DFT results

At the DFT (r2SCAN) level, As₂CdGe (P-4m2) (remark: without LO-TO splitting) shows a highest Γ-point phonon frequency of 276 cm^-1. Experimentally, As2CdGe (I-42d) has a highest zone-centre phonon of 274 cm⁻¹ (at room temperature, by Raman scattering, on a slice of an ingot).